How well do first-principles methods describe Sr2SnSe5 (P21212)?

Volume. Calculations give 26.95 Å³/atom with r²SCAN+D3, 26.44 Å³/atom with HSEsol, 29.67 Å³/atom with RPBE, 25.28 Å³/atom with DFT (LDA), 26.27 Å³/atom with DFT-PBEsol, 27.68 Å³/atom with DFT-HSE06, 28.06 Å³/atom with DFT-PBE, 27.68 Å³/atom with PBE0, 27.62 Å³/atom with DFT-r2SCAN, 29.22 Å³/atom with revPBE, 27.53 Å³/atom with r²SCAN0, 26.44 Å³/atom with PBE+D3, 26 Å³/atom with revPBE+D3 and 26.74 Å³/atom with vdW-DF3-opt2. Measurements give 26.77 Å³/atom (293 K, diffraction) and 26.99 Å³/atom (293 K, diffraction).

Density. Calculations give 5.3 g/cm³ with r²SCAN+rVV10. Experiment gives 5.34 g/cm³ (orthorhombic, 200 K, calculated from X-ray cell).